- Nb2TaRu3 intermetallic (P4/mmm): DFT (r2SCAN) bulk modulus 248 GPa
- rock-salt SrS (Fm-3m): DFT-LDA bulk modulus 58 GPa [measured: bulk modulus 58 GPa (powder)]
- galena (PbS) (Fm-3m): DFT (PBEsol) bulk modulus 60 GPa [measured: bulk modulus 62.8 GPa (rocksalt (B1))]
- HfTi3Al2C2 (P3m1): PET-OMat-S (machine-learned potential) bulk modulus 133 GPa
- ordered Mg0.5Zn0.5O (R3m): DFT (PBEsol) bulk modulus 133 GPa
- wurtzite BN: DFT (PBEsol) bulk modulus 385 GPa [measured: bulk modulus 400 GPa (wurtzite, 300 K)]
- Cu3Pt (Pm-3m): DFT (PBEsol) bulk modulus 198 GPa
- ScGaPAs (R3m): PET-OMAD-S (machine-learned potential) bulk modulus 64 GPa
- γ-VH2 (Fm-3m): DFT (PBEsol) bulk modulus 191 GPa
- CuAu-ordered Al0.5Ga0.5As: DFT (PBEsol) bulk modulus 71 GPa
- ordered BaTe0.75Se0.25 (Pm-3m): DFT (PBEsol) bulk modulus 34 GPa
- periclase (MgO): PET-OMAD-S (machine-learned potential) bulk modulus 163 GPa [measured: bulk modulus 160 GPa (periclase, isothermal)]